When ordered Nb₀.₇₅Ta₀.₂₅C (#166) is calculated with PET-OMat-S (machine-learned potential), the formation energy is -0.55 eV per atom.
We ran PET-OMat-S (machine-learned potential) on InGaAlAs₃ (#156) and found that its c44 is 28.60 GPa.
When In₂Ga₃AlAs₆ (#156) is calculated with r²SCAN, the formation energy is -0.43 eV per atom.
When BaZnSe₂ (#156) (P = 0.5 GPa) is calculated with PBEsol+D3, the theoretical minimum direct band gap is 1.318 eV.
When Ag5CuSn2 (Pmm2) (-0.75% uniaxial strain along [100]) is calculated with GGA-PBE, the density of states N(E) averaged over approximately EF ± 0.2 eV is 0.298 states/eV per atom, the energy relative to the unstrained structure is 0.367 meV per atom and the axial stress under uniaxial loading (tensile positive) is -0.553 GPa.
We ran GGA-PBE on Cr₄Co₈Ga₃Al (#166) and found that its volume is 11.7 Å^3/atom.
We ran GW (G₀W₀@PBE) on MgSiN₂ (#156) and found that its theoretical minimum direct band gap is 2.773 eV. Experimentally, MgSiN2 (Pna21) has a smallest direct gap of 6.35 eV (film, optical transmittance).
We ran r²SCAN on ordered Sn₀.₂₅Si₀.₂₅Ge₀.₅ (#8) (+2% (001) biaxial strain) and found that its energy relative to the unstrained structure is 8.161 meV per atom and its mean biaxial stress (tension positive) is 2.660 GPa.
When CuAu-I Ga₀.₅Al₀.₅As (-1% (001) biaxial strain) is calculated with DFT-LDA, the hole conductivity effective mass (directional harmonic mean) is 0.159 m_0, the energy relative to the unstrained structure is 1.654 meV per atom and the mean biaxial stress (tension positive) is -1.210 GPa.
We ran vdW-DF2 on NiAuSn8 (C222) and found that its theoretical band-gap energy is 0.00 eV.
When Y₃BiO₄Se₂ (#38) (-0.5% (010) biaxial strain) is calculated with DFT-LDA, the volume is 16.8 Å^3/atom.
We ran MACE-MPA-0 (machine-learned potential) on Mg2CdZnO4 (Cm) (remark: without LO-TO splitting) and found that its top zone-centre optical mode is 521 cm⁻¹.
We ran SevenNet-l3i5 (machine-learned potential) on InGa₅As₅Sb (#156) (+1.2% (0001) biaxial strain) and found that its volume is 26.2 Å^3/atom.
When Zr₂FeBiTe₂ (#115) (-1.5% (001) biaxial strain) is calculated with GGA-PBEsol, the magnetic moment per atom is 0.34 Bohr magnetons per atom.
We ran SevenNet-l3i5 (machine-learned potential) on NiAg (#166) (uniaxial ε_[0001] = +1.5%, ε⊥ = 0) (remark: without LO-TO splitting) and found that its top zone-centre optical mode is 217 cm⁻¹.
We ran GGA-PBE on rock-salt TiN and found that its bulk modulus is 276 GPa. When it is measured, the bulk modulus is 277 GPa.
We ran HSE on NaTl₃Li₄S₄ (#215) and found that its theoretical band-gap energy is 1.49 eV.
We ran optB88-vdW on TiGaCl₆ (#146) and found that its maximum site-projected spin moment is 0.723 μ_B.
We ran PBEsol+D3(BJ)+SOC on Al₂BAs₃ (#156) (lattice fixed to that of Ga₂BAs₃) and found that its theoretical band-gap energy is 0.21 eV.
We ran DFT-LDA on In₄N₃As (#25) and found that its density of states N(E) averaged over approximately EF ± 0.2 eV is 0.099 states/eV per atom.
When Cd2HgS2Se (P3m1) (+1.6% biaxial strain in the (0001) plane) is calculated with Stillinger-Weber (force field), the lowest optical phonon frequency at Γ (imaginary shown as negative) is 54.61 cm⁻¹.
When rock-salt CsF (#225) is calculated with GGA-PBEsol (remark: without LO-TO splitting), the top zone-centre optical mode is 115 cm⁻¹. When CsF (Fm-3m) is measured, the highest zone-centre phonon is 127 cm⁻¹ (film, far-infrared transmission).
We ran PBE+D3(BJ) on MoSeTe (#160) (applied [11̄00]–[112̄0] shear of +6.75%) and found that its energy relative to the unstrained structure is 18.84 meV per atom and its shear stress τ is 4.052 GPa.
We ran r²SCAN on Sr₄TiV₃O₁₂ (#12) and found that its maximum site-projected spin moment is 1.080 μ_B.
We ran r²SCAN on SnSi2Ge3 (Imm2) (+1% uniaxial strain along [001]) (remark: without LO-TO splitting) and found that its top zone-centre optical mode is 403 cm⁻¹.
We ran DFT-LDA on Li₃SrAlTe₄ (#215) and found that its volume is 30.0 Å^3/atom.
We ran GGA-PBEsol on Rb₂PtH₄ (#139) (lattice fixed to that of K₂PtH₄) and found that its bulk modulus is 28 GPa.
When CdMg₂ZnS₃Se (#8) (+2.4% biaxial strain parallel to (001), zero out-of-plane strain) is calculated with r²SCAN, the hole conductivity effective mass (directional harmonic mean) is 0.550 m_0, the energy relative to the unstrained structure is 9.989 meV per atom and the mean biaxial stress (tension positive) is 2.877 GPa.
When V2O5 (Cm) is calculated with r²SCAN, the average first-shell bond length around the V site is 1.976 Å.
We ran LAK on ε-Ag₂V₄O₁₁ (remark: doubtful: it includes the strain energy of another functional's geometry) and found that its formation energy is -2.26 eV per atom.
We ran GGA-PBEsol on RhCo (R-3m) (-1% biaxial strain in the (11-20) plane) and found that its density of states N(E) averaged over approximately EF ± 0.2 eV is 1.278 states/eV per atom, its Fermi-surface average of vF is 3.494 10⁵ m/s, its electron spin polarization in an energy window around EF is -13.40 %, its maximum site-projected spin moment is 1.643 μ_B, its energy relative to the unstrained structure is 4.179 meV per atom and its mean biaxial stress (tension positive) is -5.340 GPa.
When NaCoPbO₄ (#63) is calculated with r²SCAN, the magnetic moment per atom is 0.00 Bohr magnetons per atom.